Simulation summary

r2SCAN predicts that AuSrAs (P6̄m2) has a V/N of 25.0 A^3/atom.
r2SCAN predicts that Mg₃Hg₂STe₃Se (Pm) has a V/N of 30.8 A^3/atom.
PBEsol gives MoRuGe (P-6m2) a V/N of 14.3 A^3/atom.
WC predicts that Sn₂Mg₂GeO₈ (C2) has a V/N of 12.1 A^3/atom.
PBEsol gives ordered FeSn₀.₇₅Ge₀.₂₅ (P4/mmm) a V/N of 13.9 A^3/atom.
r2SCAN+D3(BJ) gives SrO2 (I4/mmm) a V/N of 13.7 A^3/atom. In the lab, SrO2 (I4/mmm) shows a volume of 13.76 Å³/atom (diffraction).
MACE-MPA-0 (machine-learned potential) gives Mo₄Zr₄Si₃Ge (Pm) a V/N of 17.1 A^3/atom.
r2SCAN predicts that CoRh2Pd12 (C2/m) has a V/N of 14.6 A^3/atom.
MACE-MPA-0 (machine-learned potential) predicts that silver orthotellurate (R3̄) has a V/N of 15.3 A^3/atom.
r2SCAN predicts that GaGe₂Sb (I4̄2d) has a V/N of 26.0 A^3/atom.
MACE-MPA-0 (machine-learned potential) gives Pb₄Sr₄SiGe₃ (Pm) a V/N of 29.6 A^3/atom.
optB88-vdW predicts that gold difluoride (Cmce) (remark: doubtful: the cell isn't fully relaxed) has a V/N of 15.8 A^3/atom.
r2SCAN gives AlGa₃Sb₂As₂ (Amm2) a V/N of 25.8 A^3/atom.
PET-MAD-S 1.6 (machine-learned potential) predicts that Al₂InTlPo₄ (I422) has a V/N of 34.5 A^3/atom.
PBEsol gives Y2RuF2 (I4/mmm) a V/N of 15.8 A^3/atom.
PBEsol predicts that Nb4WSi3 (I4/mcm) has a V/N of 15.4 A^3/atom.